DFT results

Compound, Space group, Functional, Result, measured
intermetallic CaZn₅, Cmcm, r²SCAN, σ_abs/V for a small spherical nanoparticle in water at λ = 400–700 nm 12 μm²/μm³; σ_abs/V for a small spherical nanoparticle in water at λ = 700–1350 nm 5.2 μm²/μm³, -
Rb2SnVI6, Fm-3m, HSE, calculated smallest direct gap 3.01 eV; calculated band gap with SOC 2.93 eV, -
C₁₂H₉I₂N₃Pb, Cc, r²SCAN+rVV10, V_zz(Pb) 11.4 ×10²¹ V/m²; quadrupole asymmetry parameter for lead 0.55, -
calcium copper germanide Ca₃Cu₂Ge₂, Pbcm, HSE, calculated bandgap energy 0.00 eV, -
CuPtSbSe₃, P2₁2₁2₁, r²SCAN, size of the Sb NMR quadrupolar coupling C_Q 221 MHz; highest ν_NQR(Sb) 61.7 MHz, -
(H3O)Cr(H5O2)F5·2H2O, Pc, HSE, calculated bandgap energy 5.50 eV, -
YSc2O4, Cmcm, r²SCAN, average volume per atom 11.8 Å³/atom, -
Tl₂GeTe₃O₁₂, R3̄m, r²SCAN, V_zz(Tl) 0.67 ×10²¹ V/m²; quadrupole asymmetry parameter for thallium 0.00; V_zz(Ge) -0.75 ×10²¹ V/m²; quadrupole asymmetry parameter for germanium 0.00; size of the Ge NMR quadrupolar coupling C_Q 3.54 MHz; highest ν_NQR(Ge) 0.590 MHz, -
Mo₅GeB₂, I4/mcm, r²SCAN, molybdenum 4d occupation number per atom 5.2; centroid of the occupied Mo 4d PDOS (E_F = 0) -3.30 eV; germanium 4s occupation number per atom 1.2; centroid of the occupied Ge 4s PDOS (E_F = 0) -10.39 eV; germanium 4p occupation number per atom 2.8; centroid of the occupied Ge 4p PDOS (E_F = 0) -4.46 eV, -
intermetallic TiV₅W₆, Immm, r²SCAN, calculated band gap with SOC 0.00 eV, -
intermetallic V₄AlSn, Cmmm, r²SCAN, N(E_F) including spin-orbit coupling 0.82 per eV per atom, -
pure-silica chabazite (SiO2), R-3m, r²SCAN, Pugh's ratio B/G 4.22; longitudinal elastic wave velocity (v_l) 7.68 km s⁻¹; sound velocity v_T (shear mode) 3.26 km s⁻¹; average sound velocity 3.69 km s⁻¹; θ_D 392 K; theoretical minimum κ_L 1.0 W m⁻¹ K⁻¹, "SiO2 (C2/c): mean speed of sound 5.042 km/s (measured elastic constants); SiO2 (P3121): transverse speed of sound 4.09 km/s (295 K, Voigt-Reuss-Hill average of measured elastic constants); SiO2 (P3221): Debye temperature 563 K (from elastic constants, acoustic-resonance spectroscopy); SiO2 (quartz, P3121): longitudinal speed of sound 5.73 km/s (single crystal, 293 K)"
intermetallic Ba₃Al₂Bi₄, C2/c, HSE, calculated smallest direct gap 0.79 eV; calculated band gap with SOC 0.32 eV; calculated min. direct gap (incl. SOC) 0.32 eV, -
strontium tin oxide Sr₄SnO₆, R3̄c, r²SCAN with spin–orbit coupling, valence-band spin splitting 0.00 meV; α (VB spin splitting) 0.00 eV Å; energy separation of the spin-split conduction bands 0.00 meV; SOC-induced spin-splitting parameter α (conduction band) 0.00 eV Å, -
La2CuAlSe5, Cmc21, r²SCAN, average volume per atom 24.3 Å³/atom, -
thallium aluminum selenide TlAlSe₂, I4/mcm, GW (G0W0 from r²SCAN), calculated smallest direct gap 1.60 eV; quasi-particle pole strength at the valence band top 0.78; Z(CBM) 0.81; calculated band gap with SOC 1.35 eV; calculated min. direct gap (incl. SOC) 1.39 eV, -